Q: What does PBE0@PBE give for the (100) surface of BPS4 (I-4) (7.9 Å film)?
A: The calculated E_gap is 3.68 eV.
When bulk BPS4 (alloy, Ibam) is measured, the band gap is 3.3 eV (UV-vis-NIR spectroscopy).

Q: What does DFT-PBEsol give for a 2D sheet of BiScSTe₂ (remark: doubtful)?
A: The ionisation energy is 5.79 eV.

Task: estimate the DFT-PBEsol result for Cl-site Se in Cs₂AgInCl₆ double perovskite (x_Se = 16.7%).
Answer: net magnetic moment of the simulation cell (spin only) 1 μ_B and largest local magnetic moment (spin contribution) 0.461 μ_B

Task: estimate the DFT-PBEsol result for the (001) surface of rock-salt NaBr (Fm-3m) (8.9 Å film).
Answer: EA 2.13 eV
Experiment gives NaBr (Fm-3m) an electron affinity of 0.4 eV (experimental parameter quoted from the review by Poole et al.).

Q: What does HSE03 give for a (0001)-oriented film of intermetallic Li₃Bi (~8 Å thick, outermost Li replaced by Ag)?
A: The calculated E_gap is 0.00 eV.

Task: estimate the DFT-PBE result for Ge-site P (site 1 of 2) in ordered Ge₀.₃Si₀.₇ (C2) (on 1 of 9 sublattice sites).
Answer: calculated maximum bandgap in the neighbourhood of the Fermi energy 0.607 eV and calculated highest occupied to lowest unoccupied eigenvalue gap 0.000 eV
As measured, Ge0.3Si0.7 (alloy, amorphous) has an optical gap of 1.55 eV (film, hydrogenated (a-Si1-xGex:H), glow discharge).

Q: What does PBEsol+D3(BJ) give for Br-site S in ordered CsCl₀.₅Br₀.₅ (R3̄m) (on 1 of 7 sublattice sites)?
A: The net magnetic moment of the simulation cell (spin only) is 1 μ_B and the largest local magnetic moment (spin contribution) is 0.871 μ_B.

Q: What does r²SCAN+rVV10 give for a sheet of MoSeTe (P63mc) (3 layers) (remark: doubtful)?
A: The EA is 5.60 eV.